| compound | space group | system | theory | volume [Å3/atom] | measured |
|---|---|---|---|---|---|
| t-Te | - | +1.5% (0001) biaxial strain | LDA | 31.6 | unstrained Te (P3221): volume = 33.77 Å³/atom (diffraction) |
| tetragonal Ti-W-Mo-Al compound Ti2WMoAl12 | I4/mmm, No. 139 | at 6 gigapascals | PET-MAD-S 1.6 (machine-learned potential) | 14.4 | - |
| monoclinic Hf-Ta-W-Cr compound HfTa2W2Cr | C2/m, No. 12 | - | PBE | 17.4 | - |
| β-InSe | P63/mmc, No. 194 | - | MACE-MPA-0+D3(BJ) (machine-learned potential) | 30.4 | - |
| orthorhombic Ru5NiGe3Si3 | Imm2, No. 44 | - | PBEsol | 12.8 | - |
| rhombohedral Li2VTaO6 (lithium vanadium tantalum oxide) | R3, No. 146 | - | PBE | 10.8 | - |
| chalcopyrite MgSnAs2 | I-42d, No. 122 | - | PET-OMAD-S (machine-learned potential) | 27.6 | - |
| NaInTe2 | I4/mcm | at 1 GPa | SevenNet-0 (machine-learned potential) | 31.0 | NaInTe2 (I4/mcm) at ambient pressure: volume = 31.53 Å³/atom (diffraction) |
| hexagonal Ca-Mg-Mn compound CaMg4Mn | P-6m2, No. 187 | - | revPBE | 25.2 | - |
| orthorhombic Sr-Ru-Pt compound SrRuPt | Imma, No. 74 | - | PBEsol | 18.9 | - |
| HfNb7N8 | Cmmm | - | WC | 10.8 | - |
| trigonal ordered In0.5Ga0.5P | P3m1, No. 156 | P3m1 configuration, 12% heteroatomic pairs | GFN1-xTB (tight binding) | 24.2 | - |
| orthorhombic BaSr2V6O18 (barium strontium vanadium oxide) | C222, No. 21 | - | PBE+U | 15.8 | - |
| rhombohedral Ga3PO7 | R3m, No. 160 | - | PET-OMAD-S (machine-learned potential) | 11.1 | volume = 11.06 Å³/atom (293 K, diffraction) |
| orthorhombic SiTeO4 | Cmmm, No. 65 | at 5 gigapascals | PBE+D3(BJ) | 11.0 | - |
| monoclinic ordered Ta0.2Nb0.8C | C2/m, No. 12 | - | PET-OMat-S (machine-learned potential) | 11.4 | - |
| LaScHf2O7 | C2/c | C2 order with 33% unlike pairs | PBEsol | 15.9 | - |
| orthorhombic Ca3Ti2SnO9 (calcium titanium tin oxide) | Amm2, No. 38 | - | MACE-MPA-0 (machine-learned potential) | 15.4 | - |
| tetragonal NbAs (niobium arsenide) | I41md, No. 109 | - | r2SCAN | 17.6 | volume = 17.39 Å³/atom (diffraction) |
| tetragonal BiNiO3 (bismuth nickel oxide) | P4mm, No. 99 | at 6 gigapascals | SevenNet-0 (machine-learned potential) | 11.1 | - |
| rhombohedral ordered ZnS0.5Se0.5 | R3m, No. 160 | +0.8% [0001] uniaxial strain | PBEsol | 20.9 | - |
| orthorhombic ordered HgTe0.5S0.5 | Fmmm, No. 69 | at 4 gigapascals | PET-OMat-S (machine-learned potential) | 24.5 | - |
| rhombohedral YAlO3 (yttrium aluminum oxide) | R-3c, No. 167 | - | PBEsol | 10.0 | YAlO3 (P63/mmc): volume = 12.34 Å³/atom (diffraction) |
| α-GeTe | - | - | PBE | 28.9 | GeTe (Fm-3m): volume = 27.16 Å³/atom (diffraction) |
| trigonal Zn3SeTe2 | P3m1, No. 156 | +2% (0001) biaxial strain | PBEsol | 26.8 | - |
| alpha-Si3N4 | P31c, No. 159 | - | SevenNet-0+D3(BJ) (machine-learned potential) | 10.5 | volume = 10.49 Å³/atom (diffraction) |
| rhombohedral Fe2Co4ZnSi (iron cobalt zinc silicide) | R-3m, No. 166 | - | PBEsol | 10.8 | - |
| tetragonal K2SrH2Br2 | P4/mmm, No. 123 | at 8 gigapascals | PBE+D3(BJ) | 23.3 | - |
| CaLiBi | P4/nmm | - | PET-OMat-S (machine-learned potential) | 26.9 | - |
| tetragonal Pd-Hg-Pb compound PdHgPb4 | I422, No. 97 | -2% [001] uniaxial strain | r2SCAN | 26.3 | - |
| tetragonal FeZn2F6 (iron zinc fluoride) | P42/mnm, No. 136 | - | PBE+U | 12.4 | - |
| tetragonal ordered Cd0.5Zn0.5O | P-4m2, No. 115 | -1% (100) biaxial strain | PBEsol+SOC | 13.6 | - |